[MACE-MPA-0 (machine-learned potential)] Hf₂Si₃C₅ [I4̄m2, #119]: B0 = 178 GPa
[PET-MAD-S 1.6 (machine-learned potential)] SrAgPdGe₂ (strontium silver palladium germanide) [I4̄m2, #119]: arithmetic mean of the Voigt and Reuss shear moduli = 31.80 GPa, E_VRH = 83.84 GPa, C11 = 122.9 GPa, C12 = 33.97 GPa, C13 = 68.05 GPa, C33 = 111.3 GPa
[MS-B86bl] ZrMoWO₈ (zirconium molybdenum tungsten oxide) [P3m1, #156] (remark: doubtful: it includes the strain energy of another functional's geometry): E_form = -2.30 eV atom⁻¹
[PBEsol] PbSnSeS [Pmm2, #25]: volume per atom = 26.1 Å^3/atom
[r2SCAN+SOC] Y-Pt-Ag compound YPt₂Ag₃ [Imm2, #44]: volume per atom = 18.5 Å^3/atom
[PET-OMAD-S (machine-learned potential)] YTaAs [I4/mmm], +1.5% biaxial strain in the (001) plane: elastic strain energy = 6.276 meV atom⁻¹, average in-plane stress (tensile positive) = 3.328 GPa
[PET-MAD-S 1.6+D3(BJ) (machine-learned potential)] Si₃GeTe₄I₄ [P1, #1]: B0 = 16 GPa
[PET-OMAD-S (machine-learned potential)] CuGePS [R3m, #160]: C44 = 34.37 GPa, VRH Poisson's ratio = 0.310, isotropic aggregate VP = 5.456 km/s, polycrystalline transverse sound velocity = 2.862 km/s, elastic Debye temperature θD = 360.7 K
[PBEsol] Ni3Sn [P63/mmc], -1.2% uniaxial strain along [1-100]: volume per atom = 12.4 Å^3/atom [measured: unstrained Ni3Sn (P63/mmc): volume = 12.89 Å³/atom (diffraction)]
[r²SCAN] beta-PtI₂ [P2₁/c, #14]: long-wavelength refractive index n∞ averaged over polarisation directions = 2.722
[GFN1-xTB (tight binding)] GeSi₈C [R3m, #160], at 8 GPa: volume per atom = 18.6 Å^3/atom
[PET-OMAD-S+D3(BJ) (machine-learned potential)] ZrSi2N4 [R3m]: E_form = -1.15 eV atom⁻¹
[r²SCAN] Ga3AsSb2 [P63mc], on the lattice of Al3AsSb2: mean nearest-neighbour (NN) spacing = 2.567 angstrom, mean Ga-site bond distance (CN = 4) = 2.606 angstrom
[r²SCAN] In3Ga2As5 [I-4m2], on the lattice of In3Ga2P5: mean nearest-neighbour (NN) spacing = 2.452 angstrom, mean As-site bond distance (CN = 4) = 2.481 angstrom
[r2SCAN+D4] TlGa₃O₄Cl₄ [Fmm2, #42]: static k value = 12.0
[PBEsol+DMFT] alpha-Sr₂VO₄, +2.4% biaxial strain in the (100) plane: largest persistent d-electron local moment in the paramagnet = 0.716 μ_B, maximum instantaneous local moment of a d shell = 1.580 μ_B, ratio of the quasiparticle effective mass to the band mass = 2.170
[HSE06] TaP [I41md], -0.8% biaxial strain in the (001) plane: elastic strain energy = 2.953 meV atom⁻¹, average in-plane stress (tensile positive) = -3.798 GPa
[HSE06] Pt-Ga compound Pt₇Ga [Fm3̄m, #225] (remark: doubtful): N(E) within ~0.2 eV of EF = 0.922 states/eV per atom
[sX-LDA] TlGaSSe [P6₃mc, #186]: theoretical band gap = 0.53 eV
[r2SCAN+SOC] Au-In-Pd compound Au₄In₇Pd [P4̄3m, #215]: N(E) within ~0.4 eV of EF = 0.386 states/eV per atom
[HSE06] Mg₄Si₃GeN₈ [P1, #1], +2.4% uniaxial strain along [010]: theoretical band gap = 5.01 eV
[r²SCAN] RhNi2Sn [P4/mmm] (remark: without LO-TO splitting): highest-frequency Γ mode without LO–TO splitting = 250 cm⁻¹
[PBEsol] Sr₃PbSe₄ (strontium lead selenide) [Pmmm, #47]: theoretical minimum direct energy gap = 1.972 eV
[r2SCAN+D4] Ba₂ZnF₆ (barium zinc fluoride) [P3̄m1, #164]: electron band mass = 0.50 m_0
[HSE06] K₂ScSbTe₃S [Pm, #6]: theoretical band gap = 1.91 eV
[LDA] RuAlCl₆ (ruthenium aluminum chloride) [R3̄m, #166], +2% uniaxial strain along [0001], other dimensions held (remark: not the ground state): magnetization M = 0.00 μ_B/atom
[vdW-DF2] Au₂MnGeSe₄ [I4̄2m, #121]: theoretical band gap = 0.00 eV
[HSE06] TiTa₂CN₂ [P3̄m1, #164]: volume per atom = 10.3 Å^3/atom
[PBEsol+SOC] Ta-V-Mn-Ga compound TaVMn₄Ga₂ [I4/mmm, #139] (remark: doubtful): theoretical band gap = 0.00 eV
[r²SCAN] K2AuBr3Cl [Amm2]: volume per atom = 33.0 Å^3/atom
[WC] L21 YCu₂In: theoretical band gap = 0.00 eV
[HSE06] Ge₂N₂O [Cmc2₁, #36]: theoretical band gap = 4.43 eV